ReWTa₄B₄ in P4/m, tetragonal was studied in DFT (r2SCAN), where its calculated band gap equals 0.00 eV. Within RPBE, Ga₃NiLa(010) surface in Cmmm, orthorhombic is found to have an adsorption energy of H by RPBE of -0.14 eV, an adsorption energy of OH by RPBE of -0.38 eV and an adsorption energy of H less that of OH by RPBE of 0.24 eV. The (0001) surface of Pd4VMo7N6 in P-6m2 was studied in DFT (r2SCAN), where its adsorption energy of whole H2S in r2SCAN equals -0.54 eV. CrCaO₃ in Pnma, orthorhombic was studied in r²SCAN+U, where its largest atomic moment equals 1.63 μB, its magnetisation equals 0.00 T and its lead of parallel spins over the best other order equals -16 meV per magnetic atom. Experimentally, it has an ordered moment of 1.38 μB (orthorhombic GdFeO3-type perovskite, powder, for Cr, 1.8 K, zero-field muon spin rotation).